| formula | symmetry | theory | remark | V/N [A^3/atom] | measured |
|---|---|---|---|---|---|
| sigma-Ni2P2O7 | P21/c | PBEsol | not the ground state | 10.2 | volume = 10.71 Å³/atom (diffraction) |
| KIrTeSe | C2/m | PBEsol | - | 25.0 | - |